According to r2SCAN, Ti7Bi3 (C2/m) has a calculated band-gap energy of 0.00 eV.
At the HSE06 level, KMnC3N3 (P21/c) shows a calculated band-gap energy of 1.99 eV.
At the r2SCAN level, Y2K5Si4O13F (P21/m) shows a calculated band-gap energy of 5.17 eV.
At the r2SCAN level, RuNbB (P-62m) shows a calculated band-gap energy of 0.00 eV. When RuNbB (Pmma) is measured, the band gap is 0 eV (a metal, no gap).
According to r2SCAN+rVV10, K6TeBr4 (Cmcm) has a calculated band-gap energy of 1.94 eV.
According to r2SCAN, Bi3GaHf2 (P-4m2) has a calculated band-gap energy of 0.00 eV.
According to GW (G0W0@r2SCAN), BiAl2Sb (I-42d) has a calculated band-gap energy of 1.45 eV.
According to HSE06, C20H6F8N6O6 (P-1) has a calculated band-gap energy of 5.23 eV.
At the HSE06 level, CuK3Rb2As2 (P63/mmc) shows a calculated band-gap energy of 0.81 eV.
At the HSE06 level, PaBaCsS4 (I4mm) shows a calculated band-gap energy of 2.15 eV.
According to HSE06, CoRb2Br4 (Pnma) has a calculated band-gap energy of 4.19 eV.
At the GW (G0W0@r2SCAN) level, Ba2Zr3S8 (C2/m) shows a calculated band-gap energy of 2.73 eV.
According to r2SCAN, RuTiSrP2 (I-4m2) has a calculated band-gap energy of 0.00 eV.
At the HSE06 level, Cd3CeAs3 (Cmcm) shows a calculated band-gap energy of 1.14 eV.
At the HSE06 level, NiAg6Br12 (R-3) shows a calculated band-gap energy of 0.00 eV.
According to r2SCAN, IrCdBa2O6 (Fm-3m) has a calculated band-gap energy of 0.86 eV.
According to r2SCAN+rVV10, BiInZn (F-43m) has a calculated band-gap energy of 0.00 eV.
According to HSE06, Cu2SiO3 (Imm2) has a calculated band-gap energy of 2.40 eV.
At the HSE06 level, GdSb3O9 (P21/m) shows a calculated band-gap energy of 3.34 eV.
At the HSE06 level, PbBaK2F8 (P2/m) shows a calculated band-gap energy of 4.02 eV.
According to HSE06, Li2PbPuSe4 (P2/m) has a calculated band-gap energy of 0.34 eV.
At the GW (G0W0@r2SCAN) level, Sr6YSc(BO3)6 (R-3) shows a calculated band-gap energy of 8.06 eV.
At the r2SCAN level, PdNb3Ti4 (Pmmm) shows a calculated band-gap energy of 0.00 eV.
At the r2SCAN level, IrFe7 (I4/mmm) shows a calculated band-gap energy of 0.00 eV.
According to HSE06, PdBa2P2 (C2/m) has a calculated band-gap energy of 0.00 eV.
According to HSE06, C4H3N3O4 (P21/c) has a calculated band-gap energy of 3.80 eV.
At the HSE06 level, AgYSi (P21/m) shows a calculated band-gap energy of 0.00 eV.
According to HSE06, GaKRb2Br4 (P2/m) has a calculated band-gap energy of 4.18 eV.
At the HSE06 level, alpha-SrGeP2O8 shows a calculated band-gap energy of 6.50 eV.
According to HSE06, PdY2Si2 (C2/m) has a calculated band-gap energy of 0.00 eV.
At the r2SCAN+rVV10 level, SnInSr2Se5 (Cmc21) shows a calculated band-gap energy of 0.00 eV.
According to r2SCAN, ZnRh4Sr2As3 (P-4m2) has a calculated band-gap energy of 0.00 eV.